{"compound": "GeSeTe", "space_group": "Immm", "system": "at a pressure of 4.5 GPa", "method": "r2SCAN+D3(BJ)", "lattice constant a [Å]": 3.643, "lattice constant b [Å]": 7.380, "lattice constant c [Å]": 11.97, "density [g/cm³]": 5.764, "mean distance to the nearest neighbour [Å]": 2.445, "shortest distance from Te to its first shell of neighbours [Å]": 2.569, "experimental value": "GeSeTe (β) at ambient pressure: density 5.2 g/cm³ (after shock compression)"}
{"compound": "Co2Pt3Mo", "space_group": "P-6m2", "method": "PET-OMat-S (machine-learned potential)", "lowest optical phonon at the zone centre (negative if imaginary) [cm⁻¹]": 53.60}
{"compound": "AlHg2NaS4", "space_group": "I-42m", "method": "PBEsol", "formation energy [eV per atom]": -0.68}
{"compound": "ZnMgSe2", "space_group": "R3m", "system": "(10-10) biaxial strain, ε = +1.6%", "method": "PET-MAD-S 1.6+D3(BJ) (machine-learned potential)", "energy relative to the unstrained cell [meV/atom]": 3.548, "mean in-plane stress, positive in tension [GPa]": 1.477}
{"compound": "Sr2Ti2As2OF2", "space_group": "I4/mmm", "method": "TPSS", "density of states within about 0.2 eV of the Fermi level [states/eV per atom]": 0.401}
{"compound": "OsNaCsO4", "space_group": "I-4", "method": "PBEsol", "remark": "doubtful", "mean electronic relative permittivity": 2.659, "long-wavelength refractive index (mean over directions)": 1.631}
{"compound": "TiAl3-type Pt3V", "system": "opposite spins on successive (110) layers", "method": "TM", "remark": "doubtful: it includes the strain energy of another functional's geometry", "energy relative to the ferromagnetic start [meV per V atom]": -12.75}
{"compound": "Al5Cu4Ir", "space_group": "P4/mmm", "method": "PBEsol", "formation energy [eV per atom]": -0.33}
{"compound": "Zn2CdSeTe2", "space_group": "P3m1", "system": "-0.75% [11-20] uniaxial strain", "method": "WC", "volume [Å³ per atom]": 27.7}
{"compound": "C30H10F6N2O4S2", "space_group": "P2_1/c", "system": "at a pressure of 4 GPa", "method": "MACE-MPA-0+D3(BJ) (machine-learned potential)", "volume [Å³ per atom]": 9.6, "experimental value": "C30H10F6N2O4S2 (P21/c) at ambient pressure: volume 11.15 Å³/atom (296 K, diffraction)"}
{"compound": "C7H6N2", "space_group": "P21", "system": "at 1.5 GPa", "method": "rVV10", "electron effective mass [electron masses]": 2.74}
{"compound": "NiAl8MoTa2", "space_group": "P3m1", "method": "EAM (force field)", "elastic constant C44 [GPa]": 29.86, "Poisson's ratio (Hill average)": 0.366, "longitudinal speed of sound in a polycrystal [km/s]": 4.922, "transverse speed of sound in a polycrystal [km/s]": 2.260, "elastic Debye temperature [K]": 298.5}
{"compound": "ZrSi5C6", "space_group": "P-4m2", "method": "HLE17", "hole mass (harmonic mean over directions) [m_e]": 0.703}
{"compound": "Sn2MgSe3", "space_group": "C2/m", "system": "ordered, space group C2/m", "method": "HSE06", "theoretical band gap [eV]": 0.78}
{"compound": "AuNb2", "space_group": "C2/m", "method": "HISS", "density of states within about 0.2 eV of the Fermi level [states/eV per atom]": 0.638}
{"compound": "In5B2P5As2", "space_group": "Imm2", "method": "BLYP", "theoretical band gap [eV]": 0.00}
{"compound": "Mn4YBaP4", "space_group": "P4/mmm", "system": "at a pressure of 3 GPa", "method": "HSE12s", "remark": "doubtful", "bulk modulus [GPa]": 67}
{"compound": "BiSn4Au2Ni6Sb", "space_group": "P1", "method": "PET-OMat-S (machine-learned potential)", "formation energy [eV per atom]": -0.15}
{"compound": "RbMgAs", "space_group": "P4/nmm", "method": "PBEsol", "bulk modulus [GPa]": 26}
{"compound": "TaSn2Sc3Ca3O14", "space_group": "P321", "method": "MACE-MPA-0 (machine-learned potential)", "lowest optical phonon at the zone centre (negative if imaginary) [cm⁻¹]": -63.05}
{"compound": "Cu5Ta", "space_group": "Cmmm", "method": "r2SCAN+D3(BJ)-ATM", "density of states within about 0.2 eV of the Fermi level [states/eV per atom]": 0.542}
{"compound": "RuNb7", "space_group": "Im-3m", "method": "PBEsol", "formation energy [eV per atom]": -0.12}
{"compound": "Sn5Si2C7", "space_group": "R3m", "method": "rev-vdW-DF2", "volume [Å³ per atom]": 14.5}
{"compound": "CuRbCs4O2Se", "space_group": "P4/mmm", "method": "SevenNet-l3i5 (machine-learned potential)", "elastic constant C44 [GPa]": 5.12, "Poisson's ratio (Hill average)": 0.331, "longitudinal speed of sound in a polycrystal [km/s]": 2.662, "transverse speed of sound in a polycrystal [km/s]": 1.337, "elastic Debye temperature [K]": 134.7}